First-principles data

Compound, Space group, System, Functional, Remark, Ionization potential [eV], measured
Ga5As3Sb2 (100), I-4m2, 6.2 Å film, r2SCAN, -, 4.9, -
strontium zirconium selenide (010), Pnma, 7.9 Å film, r²SCAN+D3(BJ), -, 5.6, -
In3PAs2 (100), Imm2, 4.3 Å film, r2SCAN, -, 5.4, -
aluminum selenide (110), Imm2, 7.3 Å film, TASK, -, 6.7, -
Zn2HgSSe2 (010), Imm2, 6.1 Å film, PBEsol, -, 5.4, -
Al2BP2As (11-20), P3m1, 7.4 Å film, PBEsol, -, 5.4, -
indium tantalate (001), C2/m, 19.9 Å film, vdW-DF-cx, -, 8.3, -
CuIn2PSe2, I-4m2, "(100) surface, 10.3 Å film", PBEsol, -, 4.5, -
Hf2SSe3, P21/m, "freestanding sheet, 1 layer", HSE06+D3(BJ), -, 6.2, -
TlCaTeI, -, "Br on the I site in a sheet, 1 in 9", HISS, doubtful, 6.7, -
BiTlNaRb, -, "(11-20)-oriented film, about 11 Å thick (on the ordered crystal's own axes), with Li for the outermost Na", HSE06, -, 3.3, -
Al2InP2As (010), Cm, 8.0 Å film, MVS, -, 6.1, -
strontium titanate (010), P21/m, 7.7 Å film, WC, -, 4.9, "SrTiO3 (cubic perovskite, Pm-3m): ionisation energy = 7.5 eV ((001) face, photoelectron spectroscopy)"
AcHO2 (100), P21, 17.0 Å film, HSE06, -, 5.3, -
Ca2HfO4, Pbam, "(100) surface, 8.5 Å film", HSE06, -, 6.5, -
AlCaAsO (11-20), P63mc, 5.8 Å film, sX-LDA, -, 4.9, -
CdTlSbCl6 (11-20), P312, 10.2 Å film, SCAN, -, 7.2, -
lanthanum vanadate (001), I41/a, 11.9 Å film, HISS+SOC, -, 8.5, -
Rb2PtH6, Fm-3m, "(110) surface, 6.0 Å film", HSE06, -, 6.0, -
SrCaZnAs2, Cmc21, "(100) surface, 8.5 Å film", HSE06, -, 4.0, -
TaInBaO5 (110), C2/c, 11.0 Å film, vdW-DF3-opt1, -, 5.5, -
BiSO3F (010), P21/m, 3.5 Å film, HSE06, -, 7.0, -
Ba2OHI (100), C2/m, 12.2 Å film, r2SCAN, -, 4.8, -
inverse perovskite Ba3GeO (001), Pnma, 11.2 Å film, r2SCAN, -, 1.8, -
Bi2Sb4S4Te5, -, "Sn on the Bi site (next to 2 S and 4 Te) in a sheet, 1 in 4", HSE06, doubtful, 5.2, -
α-thorium tetrachloride (101), -, 11.5 Å film, r2SCAN, -, 8.6, -
Tl2HfSe3, P21/m, "(010) surface, 4.0 Å film", PBEsol, -, 5.5, -
CrLiCs2Br6 (10-10), P-3m1, 12.9 Å film, r2SCAN, -, 5.8, -
digallium pentatelluride (101), I4/m, 15.4 Å film, PBEsol, -, 5.1, -
Zn3Cd2S5 (100), C2, 8.8 Å film, PBEsol+D3(BJ), -, 5.6, -
Na5HCl4, I4/mmm, "(100) surface, 7.8 Å film", TASK, -, 5.4, -
zirconium germanate (010), P21/c, 9.3 Å film, PBEsol, -, 7.6, -